Simulation summary

A15 trivanadium silicide (space group Pm-3n), at p = 12 GPa by LAK → mean atomic volume 13 Å³ per atom [observed: V3Si (Pm-3n) at ambient pressure: volume 13.24 Å³/atom (diffraction)]
WMo3S5Se3 (space group Pm) by LDA → calculated lowest direct band-gap energy E_dir 1.133 eV
MgZn2S3 (space group P3m1) by HSE06@PBE → calculated E_gap 3.5 eV
PtCu6 (space group R-3m), at p = 10 GPa by r2SCAN → near-Fermi-level density of states (DOS, window half-width ≈ 0.2 eV) 0.301 states/eV per atom
NaYBi6 (space group P4/mmm), -2% biaxial strain in the (001) plane by PBEsol → near-Fermi-level density of states (DOS, window half-width ≈ 0.2 eV) 0.484 states/eV per atom, average in-plane stress (tensile positive) -1.114 GPa
ordered WS1.25Se0.75 (space group P3m1), biaxially strained by -1.5% in the (0001) plane, cell otherwise fixed by GFN1-xTB (tight binding) → hole effective mass mh* harmonically averaged over directions 1.314 mₑ, E_strain 5.864 meV/atom, average in-plane stress (tensile positive) -3.669 GPa
CuCo2AlO4 (space group C2/m), biaxial ε∥ = -2%, (001) plane by PBE → unit-cell parameter a 11.38 Å, length of lattice vector b 2.823 Å, c-axis length 5.053 Å, density ρ 5.614 g cm⁻³, average nearest-neighbor distance ⟨dNN⟩ 1.868 Å, shortest Al nearest-neighbour distance 1.843 Å
SnMgO2 (space group P4mm) by r²SCAN+D3(BJ) → hole effective mass mh* harmonically averaged over directions 1.615 mₑ
PbZrO3 (PZO) (space group I4/mcm) by HSE06@PBE → calculated E_gap 3.1 eV
cubic perovskite YAlO3 (space group Pm-3m) by PBEsol → calculated lowest direct band-gap energy E_dir 3.361 eV
InCo3BiS2 (space group R-3m), biaxial ε∥ = +3%, (0001) plane by PBEsol → near-Fermi-level density of states (DOS, window half-width ≈ 0.2 eV) 0.506 states/eV per atom, spin polarization near the Fermi level 25.40 %, maximum atom-resolved spin moment 0.310 μB, E_strain 17.36 meV/atom, average in-plane stress (tensile positive) 5.700 GPa
TaNbAl6 (space group C2/m), +3.6% biaxial strain in the (001) plane by PBEsol → unit-cell parameter a 9.691 Å, length of lattice vector b 11.89 Å, c-axis length 7.562 Å, density ρ 5.498 g cm⁻³, average nearest-neighbor distance ⟨dNN⟩ 2.733 Å, shortest Al nearest-neighbour distance 2.727 Å
LaYNb2O8 (space group C2), +3% biaxial strain in the (010) plane by PBEsol → unit-cell parameter a 7.327 Å, length of lattice vector b 10.90 Å, c-axis length 5.261 Å, density ρ 5.638 g cm⁻³, average nearest-neighbor distance ⟨dNN⟩ 1.977 Å, shortest O nearest-neighbour distance 1.853 Å
La2NiZnO6 (space group R-3), +1.5% strain applied along the [0001] axis by HSE06 → calculated E_gap 2.3 eV
vacancy-ordered double perovskite cesium hexachlorotellurate (space group Fm-3m), biaxial ε∥ = -2%, (001) plane by GLLB-SC → CBM effective mass 0.77 mₑ
Mn2FeCoNi12 (space group Pmmm) by PET-OMat-S (machine-learned potential) (remark: without LO-TO splitting) → highest-frequency Γ mode without LO–TO splitting 281 cm-1